Calculated properties

Pt2CoAl in P4/mmm by r2SCAN → lowest Γ-point phonon frequency excluding acoustic modes (imaginary reported as negative) 91.88 1/cm
zircon-type lutetium orthovanadate in I4_1/amd, -1% uniaxial strain parallel to [110] by HSE06 → theoretical lowest direct bandgap 4.479 eV; vs measured: unstrained LuVO4 (I41/amd): band gap 3.87 eV (luminescence excitation spectra)
BaAu2HfSe3S in P1 by PBEsol → S-wave velocity of the polycrystalline material 1.034 km/s, Debye temperature from elastic constants 116.2 K
ScMn2Si2 in I4/mmm, in the DyMn2Si2 lattice by MACE-MPA-0 (machine-learned potential) → lowest Γ-point phonon frequency excluding acoustic modes (imaginary reported as negative) 154.0 1/cm
CaZnOTe in P6_3mc by DD-PBE0+SOC → theoretical lowest direct bandgap 2.320 eV
MgMn3SeTe3 in C2 by AM05 → cell volume per atom 29.0 Å3/atom
CoPt2 in Immm by PBEsol → lowest Γ-point phonon frequency excluding acoustic modes (imaginary reported as negative) 105.3 1/cm
CsGaS2 in C2 by r2SCAN+D3(BJ)-ATM (remark: doubtful: it includes the strain energy of another functional's geometry) → E_f -1.28 eV per atom
In4Sn4BiSb3 in P-43m by r2SCAN+rVV10+SOC (remark: doubtful: the cell and its end members may not have kept one structure) → excess enthalpy over a mechanical mixture of F-43m InSnBi and F-43m InSnSb -2.016 meV per atom
LaW2SiGeC in P4mm by r2SCAN+SOC → density of states N(E) averaged over approximately EF ± 0.4 eV 0.384 states/eV per atom, excess enthalpy over a mechanical mixture of P4/mmm LaW2Si2C and P4/mmm LaW2Ge2C -7.517 meV per atom
CsC4N3 in P-1 by AM05 → harmonic mean of the directional hole effective masses 3.823 m₀
Ti2MoSi in P4_2/mmc by HSE06 → density of states N(E) averaged over approximately EF ± 0.2 eV 0.944 states/eV per atom
Pt2RhCu5 in I4/mmm by PBEsol → 300 K lattice-scattering resistivity in the basal plane 11.36 μΩ cm, phonon resistivity ρph parallel to c at T = 300 K 9.103 μΩ cm, electron-phonon interaction constant lambda 0.262, electronic MFP λe (T = 300 K) 8.748 nm
BeInAlTe4 in I-4 by PBEsol (remark: doubtful) → orientationally averaged electronic relative permittivity εr,∞ 9.424, n_avg (long-wavelength limit, mean over directions) 3.070
AuAlSe2 in P4_2/m by PET-OMAD-S (machine-learned potential) → E_f -0.48 eV per atom
CoNi2Al in R-3m by PBEsol → lowest Γ-point phonon frequency excluding acoustic modes (imaginary reported as negative) 111.9 1/cm
ZrV2C2 in Immm, in the TiV2C2 lattice by r2SCAN → lowest Γ-point phonon frequency excluding acoustic modes (imaginary reported as negative) 193.4 1/cm
orthorhombic lanthanum gallate, (001) plane strained biaxially by +1.5% by CHGNet 0.3.0+D3(BJ) (machine-learned potential) → cell volume per atom 12.2 Å3/atom; vs measured: unstrained LaGaO3 (Pnma): volume 11.74 Å³/atom (diffraction)
AuCrO2 in P6_3/mmc by HISS (remark: not the ground state) → lowest Γ-point phonon frequency excluding acoustic modes (imaginary reported as negative) 61.01 1/cm
MgHg5Se4Te2 in P3m1, (0001) plane strained biaxially by -2% by LDA → energy relative to the unstrained structure 6.358 meV per atom, half-trace of the in-plane stress tensor (compression negative) -1.691 GPa
K2TlGaSe6 in Cm by PBEsol → Hill-averaged shear modulus GH 9.89 GPa, isotropic Young's modulus in the Voigt–Reuss–Hill (VRH) scheme 25.42 GPa, highest Gamma-point phonon wavenumber of the calculated cell 196.5 1/cm, Poisson's ratio νH in the Hill approximation 0.285, aggregate compressional wave velocity VP 2.593 km/s, S-wave velocity of the polycrystalline material 1.421 km/s
CuScCl4 in I-4 by LDA (remark: doubtful) → harmonic mean of the directional hole effective masses 3.923 m₀
Hf2SnSSe5 in P3m1, +1.6% uniaxial strain along [11-20] by vdW-DF2 → energy relative to the unstrained structure 1.947 meV per atom, uniaxial normal stress (compression negative) 1.399 GPa
InAsSSe3 in P1 by PET-MAD-S 1.6 (machine-learned potential) → E_f -0.29 eV per atom